Relaxed structures from a DFT study of In2O3 (Ia-3) with Br on 1.04% of the O sites (4.8×10²⁰ cm⁻³); periodic array of neutral dopants, at the undoped r2SCAN lattice

They can include metastable forms, forms that only their symmetry keeps from distorting, and reference structures, such as a clean host or a free molecule. Many lattices were held, and may come from another functional.

A doped cell (1 Br, 64 In and 95 O atoms), relaxed in r2SCAN on the undoped crystal's lattice:
160
Lattice="0 10.1568 10.1568 10.1568 0 10.1568 10.1568 10.1568 0" pbc="T T T"
In 10.162 10.146 0.017
O 8.739 8.807 0.971
O 6.063 6.487 1.342
O 3.746 4.11 1.43
In 7.968 10.15 2.546
In 7.296 5.056 2.555
In 5.097 7.592 2.876
In 10.148 12.703 2.889
O 6.434 9.16 3.65
O 4.105 1.434 3.739
O 6.082 3.632 3.747
O 3.753 6.03 3.658
O 9.199 8.741 3.736
O 11.493 11.136 3.651
O 1.414 3.748 4.116
O 6.52 6.399 4.112
O 8.725 11.501 4.11
In 5.072 0.01 5.076
In 7.648 2.859 5.108
In 5.088 5.061 5.078
In 10.162 5.066 5.11
In 2.561 7.258 5.079
In 7.634 7.956 5.069
In 5.104 10.102 5.089
In 10.159 10.163 5.079
In 12.691 12.36 5.078
O 6.517 1.34 6.049
O 3.643 3.741 6.047
O 8.744 6.443 6.046
O 11.579 8.811 6.047
O 6.489 11.489 6.046
O 4.114 6.499 6.423
O 6.062 8.711 6.427
O 11.131 11.581 6.414
O 9.19 13.814 6.409
O 6.398 4.109 6.511
O 11.502 6.033 6.512
O 1.337 6.071 6.503
O 8.817 9.199 6.498
O 13.9 11.132 6.502
O 9.122 3.738 6.552
In 5.072 2.544 7.278
In 10.155 7.627 7.275
In 2.875 5.078 7.614
In 7.907 5.147 7.62
In 7.28 10.157 7.618
In 12.358 10.157 7.608
In 17.454 10.163 7.601
In 7.966 15.233 7.618
In 10.158 12.699 7.947
In 5.083 7.608 7.962
In 15.245 7.614 7.961
In 10.003 2.722 8.337
O 13.9 9.179 8.718
O 8.815 11.137 8.72
O 11.493 14.267 8.723
O 8.79 0.994 8.785
O 11.485 4.181 8.818
O 6.393 6.066 8.753
O 9.171 6.532 8.827
O 0.991 8.744 8.805
O 11.135 8.73 8.811
O 3.772 9.174 8.751
O 6.041 11.583 8.813
O 16.201 11.578 8.809
O 14.262 13.817 8.82
O 9.192 16.67 8.822
O 3.638 6.423 9.188
O 13.821 6.412 9.188
O 6.501 8.827 9.188
O 16.684 8.817 9.171
O 11.582 11.495 9.174
O 8.732 13.9 9.178
O 8.603 3.853 9.359
In 12.705 7.956 10.133
In 15.241 10.142 10.131
In 10.157 10.162 10.137
In 7.62 12.362 10.144
In 12.688 13.034 10.147
In 12.707 2.891 10.185
In 10.148 5.16 10.219
In 7.598 7.293 10.169
In 2.544 7.95 10.18
In 5.088 10.162 10.169
In 17.713 12.334 10.207
In 5.087 15.23 10.157
In 10.153 15.23 10.151
In 15.209 15.245 10.165
In 7.62 17.425 10.163
O 11.612 6.426 11.143
O 8.735 8.831 11.099
O 3.653 11.497 11.129
O 13.821 11.491 11.099
O 6.508 13.892 11.128
O 16.627 13.903 11.142
O 11.569 16.578 11.125
O 11.115 3.664 11.508
O 6.035 6.505 11.503
O 4.106 8.738 11.499
O 14.287 8.704 11.473
O 9.182 11.578 11.479
O 19.344 11.585 11.5
O 11.117 13.805 11.481
O 8.796 6.078 11.605
O 11.496 9.177 11.564
O 6.409 11.139 11.569
O 16.573 11.097 11.581
O 13.876 14.259 11.584
O 8.821 16.187 11.595
O 11.5 19.338 11.584
In 10.172 7.602 12.311
In 15.255 12.704 12.305
In 5.084 12.701 12.363
In 10.152 17.766 12.364
In 13.08 10.107 12.639
In 12.363 5.07 12.715
In 7.919 10.147 12.653
In 2.877 10.164 12.701
In 17.417 15.239 12.703
In 12.344 15.259 12.676
In 10.171 12.67 13.017
In 15.218 17.78 13.04
O 9.087 8.602 13.81
O 6.399 9.192 13.809
O 11.569 11.1 13.756
O 14.4 11.496 13.807
O 18.959 14.274 13.808
O 13.888 16.21 13.811
O 11.136 6.524 13.898
O 16.179 13.81 13.901
O 8.847 14.223 13.86
O 11.112 16.649 13.908
O 8.755 11.429 14.225
O 11.625 13.899 14.213
O 13.824 8.795 14.252
O 16.648 16.578 14.262
O 13.8 18.98 14.268
In 10.164 9.905 14.981
In 12.985 12.465 14.962
In 10.148 5.092 15.231
In 17.765 13.038 15.234
In 15.257 15.267 15.247
In 12.691 17.431 15.234
In 7.568 7.941 15.255
O 11.599 8.843 16.186
O 13.854 13.915 16.19
O 18.88 16.579 16.21
Br 10.934 11.881 16.435
O 8.836 9.188 16.604
O 13.864 11.134 16.595
O 14.264 16.668 16.581
O 16.2 18.9 16.58
O 16.583 14.263 16.665
In 10.15 7.623 17.433
In 15.241 12.692 17.432
In 12.435 10.099 17.817
In 13.039 15.241 17.783
O 16.58 16.201 18.889
O 14.244 13.808 18.96
O 11.574 11.514 19.344
